{"compound": "Y2CuTe", "space_group": "R3m", "method": "HSE12", "average volume per atom [A^3/atom]": 27}
{"compound": "Pt2NiPdSi2", "space_group": "P-4m2", "method": "PET-OMat-S (machine-learned potential)", "average volume per atom [A^3/atom]": 14}
{"compound": "CuAlSiSe4", "space_group": "I-4", "method": "HSE12", "average volume per atom [A^3/atom]": 23}
{"compound": "CaPd2", "space_group": "Imma", "method": "PET-OMat-S (machine-learned potential)", "average volume per atom [A^3/atom]": 21}
{"compound": "CeAu2Cd", "space_group": "Fm-3m", "method": "PET-OMat-S (machine-learned potential)", "average volume per atom [A^3/atom]": 22}
{"compound": "Sr2AuAs", "space_group": "Fm-3m", "method": "r2SCAN+D3(BJ)", "average volume per atom [A^3/atom]": 27}
{"compound": "Sr6AuN", "space_group": "C2/m", "method": "HSE06", "average volume per atom [A^3/atom]": 40}
{"compound": "ordered Sn0.5Ge0.5O2", "space_group": "Pmn2_1", "method": "rigid-ion Morse (force field)", "average volume per atom [A^3/atom]": 11}
{"compound": "Hf4Pt4Zn3Hg", "space_group": "P-1", "method": "PBEsol", "average volume per atom [A^3/atom]": 17}
{"compound": "half-Heusler ZrPtSn", "system": "+3% uniaxial strain along [001]", "method": "PET-OMAD-S (machine-learned potential)", "average volume per atom [A^3/atom]": 21}
{"compound": "AlB4N5", "space_group": "Imm2", "system": "at 6 GPa", "method": "PET-OMat-S (machine-learned potential)", "average volume per atom [A^3/atom]": 7}
{"compound": "RbAgBr2", "space_group": "R-3m", "method": "PET-OMat-S (machine-learned potential)", "average volume per atom [A^3/atom]": 32}
{"compound": "Lu2SbO2", "space_group": "I4/mmm", "method": "HSE06", "average volume per atom [A^3/atom]": 19}
{"compound": "ZnAs2", "space_group": "Pna2_1", "method": "LDA", "average volume per atom [A^3/atom]": 23, "experiment": "ZnAs2 (P21/c): volume = 23.29 Å³/atom (diffraction)"}
{"compound": "Mn3Pb", "space_group": "Cmcm", "method": "SevenNet-0 (machine-learned potential)", "average volume per atom [A^3/atom]": 17}
{"compound": "MgHg2Se2Te", "space_group": "Imm2", "method": "optB88-vdW+U", "average volume per atom [A^3/atom]": 31}